Simulation summary

AuMnSb (I-4m2), on the lattice of CuMnSb | DFT-PBE | magnetic moment 0.00 μB/atom
TaMnB2 (Amm2), -0.75% biaxial strain in the (010) plane | DFT-r2SCAN | magnetic moment 0.55 μB/atom
MoReTe4 (P-6m2), at p = 2 GPa | r2SCAN+rVV10 (remark: doubtful) | magnetic moment 0.17 μB/atom
sidorenkite (Na3MnCPO7), uniaxial strain ∥ [001]: +2%, transverse dimensions constant | DFT-PBEsol | magnetic moment 0.38 μB/atom
AlBiFe2O6 (R3) | RPBE | magnetic moment 0.00 μB/atom
VWSSe3 (P3m1) | PBE+D3(BJ) | magnetic moment 0.15 μB/atom
Fe2PtPd (P4/mmm), in the ferromagnetic phase | RPBE | magnetic moment 1.68 μB/atom
FePtCdPb (P4mm), cell parameters taken from FeNiCdPb | DFT-PBEsol | magnetic moment 0.60 μB/atom
Co2PtRh (Cmmm) | DFT-PBE | magnetic moment 1.20 μB/atom
CuFe2Co2Ni7 (P-4m2) | DFT (LDA) | magnetic moment 1.02 μB/atom
Al2MnAg (P4/mmm) | DFT-PBE | magnetic moment 0.50 μB/atom
CoNi (R-3m) | DFT (LDA) | magnetic moment 1.14 μB/atom [expt.: CoNi (Fm-3m): saturation moment per atom = 1.2 μB (extrapolated to 0 K and infinite field, magnetic induction)]
cubic double perovskite strontium chromium rhenium oxide, biaxially strained by -3.6% in the (111) plane | DFT-PBE (remark: doubtful) | magnetic moment 0.10 μB/atom [expt.: Sr2CrReO6 (Fm-3m): saturation moment per atom = 0.129 μB (film, magnetometry)]
goethite (HFeO2) (Pnma), +3% biaxial strain in the (010) plane | PBEsol+U | magnetic moment 0.00 μB/atom
CuIn2Al3O8 (Cm) | BLYP | magnetic moment 0.01 μB/atom
SrVBi2 (I4/mmm) | DFT-PBE | magnetic moment 0.74 μB/atom
MnFePtNi5 (Amm2) | DFT (LDA) | magnetic moment 1.18 μB/atom
ordered Zn0.5Cd0.5CuF4 (I422) | DFT-r2SCAN | magnetic moment 0.17 μB/atom
SrFeCo4O7 (Cmc2_1) | PBE+U | magnetic moment 0.31 μB/atom
NdLaSe6, sheet, on the lattice of NdLaTe6 | DFT-HSE06 | magnetic moment 0.37 μB/atom
CsNiZrF7 (Cmcm) | DFT-r2SCAN | magnetic moment 0.20 μB/atom
Ge2MoCrTe6, sheet, isotropic in-plane strain of +1% | DFT (LDA) | magnetic moment 0.59 μB/atom
nickel tungstate (P2/c), antiferromagnetic order between adjacent (001) planes | DFT-PBE | magnetic moment 0.00 μB/atom
BaNi9Sb5 (P6_3/mmc) | DFT-PBE | magnetic moment 0.00 μB/atom